Calculated properties

trigonal VCrC in P-31m / r2SCAN+rVV10 / D(E) averaged from about 0.4 eV below to about 0.4 eV above E$_F$: 0.681 states/eV per atom
C14 TiCr$_2$ in P6$_3$/mmc, at p = 6 GPa / DFT-PBEsol / D(E) averaged from about 0.4 eV below to about 0.4 eV above E$_F$: 0.732 states/eV per atom
Mg4Co8Al3Si in Pm-3m, on the lattice of Mg4Rh8Al3Si / OFR2 (remark: doubtful) / D(E) averaged from about 0.4 eV below to about 0.4 eV above E$_F$: 0.839 states/eV per atom
monoclinic ZrNbSe$_3$Te in Pm, -3% equibiaxial strain in (001) / MS-PBEl / D(E) averaged from about 0.4 eV below to about 0.4 eV above E$_F$: 0.470 states/eV per atom
tetragonal Sc$_2$HfZr$_3$Zn$_6$ in I4mm, +1% equibiaxial strain in (001) / r2SCAN+SOC / D(E) averaged from about 0.4 eV below to about 0.4 eV above E$_F$: 0.652 states/eV per atom
monoclinic Au$_6$Si$_2$O$_7$ in P2/c / DFT-r2SCAN / D(E) averaged from about 0.4 eV below to about 0.4 eV above E$_F$: 0.179 states/eV per atom
CuSeO$_{3}$ in P2$_{1}$/m, No. 11, on the lattice of AgSeO3 / DFT-PBEsol / D(E) averaged from about 0.4 eV below to about 0.4 eV above E$_F$: 0.458 states/eV per atom / spin polarisation near the Fermi level: -24.74 % / highest spin magnetic moment among all atomic sites: 0.391 μ_B; vs lab value: unstrained CuSeO3 (monoclinic, P21/c): ordered moment 0.46 μB (for Cu, 1.5 K, neutron diffraction)
C10H6Cl2AuI4N2 in P-1, -3% biaxial strain in the (001) plane / rVV10 / D(E) averaged from about 0.4 eV below to about 0.4 eV above E$_F$: 0.113 states/eV per atom
tetragonal Sc$_6$AlGaO in I-4m2 / DFT-HSE06 / D(E) averaged from about 0.4 eV below to about 0.4 eV above E$_F$: 0.808 states/eV per atom
tetragonal HfFePd$_6$ in P4/mmm, cell parameters taken from HfTiPd$_6$ / DFT-r2SCAN (remark: doubtful: the average over energy may be far from the value at the Fermi level itself, and can even change the other way) / D(E) averaged from about 0.4 eV below to about 0.4 eV above E$_F$: 0.481 states/eV per atom
orthorhombic LaOsAl$_4$ in Pmma, +1.2% equibiaxial strain in (010) / DFT-HSE06 / D(E) averaged from about 0.4 eV below to about 0.4 eV above E$_F$: 0.313 states/eV per atom
trigonal V$_6$NiP in P3 / DFT-HSE06 / D(E) averaged from about 0.4 eV below to about 0.4 eV above E$_F$: 0.721 states/eV per atom
monoclinic Ru$_2$PdNiSiGe$_3$ in Pm / N12 / D(E) averaged from about 0.4 eV below to about 0.4 eV above E$_F$: 0.394 states/eV per atom
orthorhombic Ni$_5$B$_2$ in Cmmm, magnetic ordering: ferromagnetic / HISS (remark: doubtful: the cell isn't fully relaxed) / D(E) averaged from about 0.4 eV below to about 0.4 eV above E$_F$: 0.219 states/eV per atom / spin polarisation near the Fermi level: -16.09 % / highest spin magnetic moment among all atomic sites: 0.968 μ_B
hexagonal Ag$_{12}$Al$_5$Zn in P-62m / DFT-HSE06 / D(E) averaged from about 0.4 eV below to about 0.4 eV above E$_F$: 0.180 states/eV per atom
monoclinic ZnHg$_3$P$_8$ in C2/m, +0.75% equibiaxial strain in (100) / r2SCAN+D3(BJ) (remark: doubtful: a label or description may not fit the structure that was computed) / D(E) averaged from about 0.4 eV below to about 0.4 eV above E$_F$: 0.161 states/eV per atom / strain energy per atom: 0.567 meV per atom / mean in-plane stress (negative in compression): 0.645 GPa